Computed values

formula	space group	system	method	result	measured
Ag2SiO3	P212121	+1.5% biaxial strain in the (001) plane, other dimensions held	B3LYP	theoretical smallest direct gap 2.434 eV	-
Rb3KZn2Pb2	Pm	-2.25% biaxial strain in the (001) plane, other dimensions held	HSE06	theoretical smallest direct gap 0.851 eV	-
TaPb₂LaO₆	I4/m	at a pressure of 6 GPa	HSE06	theoretical smallest direct gap 2.936 eV	-
AlGa₄In₃P₈	Pm	-	GLLB-SC	theoretical smallest direct gap 1.905 eV	-
Bi₃Mg₄K	P4/mmm	-	TM	theoretical smallest direct gap 0.547 eV	-
beryllium diphosphide	P2₁/c	-	DSH	theoretical smallest direct gap 1.847 eV	-
Sn₃Cd₂ZnO₆	P4mm	at a pressure of 4 GPa	PBE0	theoretical smallest direct gap 2.156 eV	-
Al₃Ga₂P₅	Cm	+1.5% strain applied along the [100] axis	r2SCAN	theoretical smallest direct gap 2.290 eV	-
Cd2InTaO6	R3	-	HISS	theoretical smallest direct gap 4.799 eV; hole mass (harmonic mean over directions) 3.200 m_e	-
HfAl₂MgO₆	R3	-	r2SCAN	theoretical smallest direct gap 5.935 eV	-
NaP₃O₈	C2/m	under uniaxial strain of -3% in the [001] direction, other dimensions fixed	DSH	theoretical smallest direct gap 9.565 eV	-
Sr₃Al₃Si₂NbO₁₄	P321	-	DD-r2SCANH	theoretical smallest direct gap 7.277 eV	-
C₂₀F₁₈	C2	-	DSH	theoretical smallest direct gap 6.642 eV	-
WK₄O₅	I4	+2% biaxial strain in (110), no Poisson relaxation	mBJ	theoretical smallest direct gap 5.038 eV	-
C₂₂H₃₂Se₄	P1̄	-	DD-PBE0	theoretical smallest direct gap 3.691 eV	-
Sc₂GaN₃	Cmcm	ordered, space group Cmcm, 22% unlike pairs	HSE06	theoretical smallest direct gap 2.810 eV	-
CaSe₂	Pnnm	-	LDA	theoretical smallest direct gap 1.354 eV	-
bismuth(III) telluride	P3̄m1	biaxial ε∥ = +1%, (0001) plane	HSE06+D3	theoretical smallest direct gap 1.024 eV; hole mass (harmonic mean over directions) 0.430 m_e; energy relative to the unstrained cell 1.495 meV/atom; mean in-plane stress, positive in tension 0.657 GPa	unstrained Bi2Te3 (R-3m): smallest direct gap = 0.18 eV, hole mass = 0.21 m_e (300 K)
CH₆BF₄N₃	R3m	-	HSE06+D3	theoretical smallest direct gap 7.482 eV	optical gap = 6.42 eV (UV transmission cut-off edge)
Ag₂Na₂Rb₂SbP	Pm	-	B1WC	theoretical smallest direct gap 1.855 eV; median energy of the optical transitions 3.741 eV	-
C₃H₅F₅NNb	Pna2₁	-	HISS	theoretical smallest direct gap 6.941 eV	-
carbon diselenide	P4₂/mnm	at a pressure of 2 GPa	HSE06+D3	theoretical smallest direct gap 2.574 eV	-
ZrLa₂CaO₆	R3̄	-	PBEsol	theoretical smallest direct gap 4.250 eV	-
C₂N₂Te₃	Pnma	-	r2SCAN+rVV10	theoretical smallest direct gap 1.716 eV	-
GaIn₃TeSe₃	R3m	-	PBEsol+D3(BJ)	theoretical smallest direct gap 0.203 eV	-
Ruddlesden-Popper distrontium stannate	I4/mmm	-	HSE06	theoretical smallest direct gap 4.915 eV; hole mass (harmonic mean over directions) 1.341 m_e	Sr2SnO4 (Cmce): optical gap = 4.6 eV (roughly, at an unstated temperature, by optical absorption)
Zn₇PbO₈	P3m1	biaxial ε∥ = +1.5%, (0001) plane	MS1	theoretical smallest direct gap 2.285 eV	-
BiAlO₃	C2/m	-	r2SCAN	theoretical smallest direct gap 3.313 eV	-
ZnSnSeTe	Cc	-	r2SCAN0	theoretical smallest direct gap 1.904 eV	-
TaNaI₆	C2/m	-	r2SCAN+rVV10	theoretical smallest direct gap 1.341 eV	-
(benzene)tricarbonylchromium	P2₁/m	at a pressure of 2 GPa	DD-RSH-CAM	theoretical smallest direct gap 5.922 eV	-
C₁₄H₂₄Ge₂	C2/m	at a pressure of 1 GPa	sX-LDA	theoretical smallest direct gap 5.171 eV	-